We ran LDA on a sheet of Sb3Se4 in R-3m, no. 166 (thickness 1 layer) and found that its electronic DOS in a window of about ±0.2 eV centered on the Fermi energy is 0.374 states/eV per atom. We ran LDA on Cr_i^{0} in CrAlSe3 in Cmc21, no. 36 (calculated in a cell of 30 atoms) and found that its total spin moment per cell is 24 μB and its largest local spin magnetic moment μ_spin is 4.105 μB. When AgIn8 in I4/mmm, no. 139 is calculated with r2SCAN, the electronic DOS in a window of about ±0.2 eV centered on the Fermi energy is 0.420 states/eV per atom. We ran HSE06 on Pb substituting for Ga (site 1 of 3) in Y2RhNi3Ga4 in C222 (1 in 12) and found that its electronic DOS in a window of about ±0.4 eV centered on the Fermi energy is 0.443 states/eV per atom. We ran SevenNet-0+D3(BJ) (machine-learned potential) on CdZnSiO4 in P2/m, no. 10 and found that its bulk elastic modulus is 177 GPa. We ran PET-OMat-S (machine-learned potential) on Ta2MoN3 in P-6m2, no. 187 (remark: without LO-TO splitting) and found that its maximum zone-center phonon frequency (no LO-TO splitting) is 584 cm-1. We ran r2SCAN on As substituting for Co in Co3N in P6322 (1 in 18) (remark: doubtful) and found that its electronic DOS in a window of about ±0.4 eV centered on the Fermi energy is 0.774 states/eV per atom, its spin polarisation in the vicinity of the Fermi level is -42.29 %, its total spin moment per cell is 17.68 μB and its largest local spin magnetic moment μ_spin is 1.624 μB. We ran PBEsol on Hg_Ga in Ti3Ga2O in P4132, no. 213 (substitution level 1/8) and found that its electronic DOS in a window of about ±0.4 eV centered on the Fermi energy is 0.553 states/eV per atom. We ran LDA on a (101) slab of RuAl2 in I4/mmm, no. 139 (11.7-Å-thick slab) and found that its calculated bandgap energy is 0.00 eV. Experimentally, bulk RuAl2 (Fddd) has a band gap of 0.3 eV (polycrystal, 95% dense, Arrhenius fit of resistivity above 500 K). We ran GW (G0W0@PBE) on S_O in tetragonal scheelite BiVO4 (x_S = 6.25%) and found that its calculated widest DOS gap near the Fermi level EF is 3.330 eV and its calculated E_LUMO − E_HOMO is 3.330 eV. When a (11-20) slab of InGa3N2As2 in P3m1, no. 156 (3.6-Å-thick slab) is calculated with PBEsol, the average nearest-neighbor distance is 2.072 Å, the film thickness t from the outermost nuclear positions is 3.018 Å and the minimum nearest-neighbour distance is 1.837 Å. We ran MACE-MPA-0 (machine-learned potential) on MnFe3Sn2F12 in C2, no. 5 and found that its mean atomic volume is 15.6 Å³ per atom. We ran PBEsol on AuSn2 in C2/c and found that its electronic DOS in a window of about ±0.4 eV centered on the Fermi energy is 0.423 states/eV per atom. We ran HSE06 on Mg_Al^{0} in Mg3Pd4Al2 in P-3m1, no. 164 (calculated in a cell of 36 atoms) and found that its electronic DOS in a window of about ±0.4 eV centered on the Fermi energy is 0.320 states/eV per atom. We ran r2SCAN on Hf5TaC2 in P3m1, no. 156 and found that its electronic DOS in a window of about ±0.4 eV centered on the Fermi energy is 0.692 states/eV per atom. When H_i^{0} in Ti3Ni4Ge2Si2 in C2/m, no. 12 (33-atom supercell, referenced to the pure elements) is calculated with r2SCAN+rVV10, the E_form is 0.82 eV. When Cd2SnGeP2As2 in C2 is calculated with r2SCAN, the me* is 0.04 m_e. We ran HSE06 on LaBiTe in Pnma, no. 62 and found that its calculated widest DOS gap near the Fermi level EF is 0.480 eV and its calculated E_LUMO − E_HOMO is 0.480 eV. We ran HSE06 on Sn6Si3Ge in Imm2, no. 44 and found that its mixing energy relative to Sn3Si2 and Sn3Ge2 in the Imma structure is 2.799 meV per atom. We ran PBEsol on Co_Zn^{0} in TiRhCoZn in F-43m, no. 216 (calculated in a cell of 32 atoms) and found that its average displacement of first-nearest-neighbor atoms away from the defect site is -0.013 Å and its largest displacement magnitude among host-lattice atoms is 0.024 Å. We ran r2SCAN+D3(BJ) on the (010) surface of Pt3Sb2 in Ibam (11.0 Å film) and found that its electronic DOS in a window of about ±0.2 eV centered on the Fermi energy is 0.421 states/eV per atom. We ran r2SCAN on a (10-11) slab of AlB2-type CrB2 (3.9-Å-thick slab) and found that its net magnetization is 0.33 Bohr magnetons per atom. When Mg_Pt in 1T-PtSe2 (x_Mg = 5.56%) is calculated with r2SCAN+D3(BJ) (remark: doubtful: the average over energy may be far from the value at the Fermi level itself, and can even change the other way), the electronic DOS in a window of about ±0.4 eV centered on the Fermi energy is 0.176 states/eV per atom. We ran PBEsol on a neutral Sc vacancy (site 2 of 3) in Sc2Se3 in P-31c (40-atom cell) and found that its calculated widest DOS gap near the Fermi level EF is 0.455 eV and its calculated E_LUMO − E_HOMO is 0.000 eV. In the lab, undoped Sc2Se3 (Fddd) shows a band gap of 2.13 eV. We ran SOGGA on IrPt7Ni2 in Cm, no. 8 (remark: doubtful: it includes the strain energy of another functional's geometry) and found that its ΔEf is 0.01 eV per atom. We ran LDA on a sheet of 3R-WS2 in R3m (2 layers) (remark: doubtful) and found that its ionisation energy is 5.58 eV. Measurements on WS2 (R3m) find an ionisation energy of 5.74 eV (film, 1 layer). When Co_Al in Y3AlO6 in Cmc21, no. 36 (substitution level 1/4) is calculated with PBEsol (remark: doubtful: the cell isn't fully relaxed), the total spin moment per cell is 4 μB and the largest local spin magnetic moment μ_spin is 2.640 μB. We ran LDA on CuHgF5 in P-1 (remark: doubtful: the run may have ended in a false, metastable or unconverged electronic or spin state) and found that its calculated widest DOS gap near the Fermi level EF is 1.288 eV and its calculated E_LUMO − E_HOMO is 0.000 eV. When Va_Ti^{0} in Ti2NbB4 in Immm, no. 71 (35-atom supercell, referenced to the pure elements) is calculated with HSE06 (remark: doubtful: it includes the strain energy of another functional's geometry), the E_form is 5.49 eV. When Cd_Pd in Hf3Pd3Zn2 in P63/mcm, no. 193 (substitution level 1/12) is calculated with PBEsol, the electronic DOS in a window of about ±0.4 eV centered on the Fermi energy is 0.602 states/eV per atom. When Lu2PdPtSi2 in Pc, no. 7 is calculated with PET-MAD-S 1.6 (machine-learned potential), the polycrystalline transverse sound velocity is 1.849 km/s and the θD from elastic constants is 232.5 K. We ran PBEsol on Y2ZrInC in P4/mmm, no. 123 and found that its electronic DOS in a window of about ±0.4 eV centered on the Fermi energy is 0.442 states/eV per atom.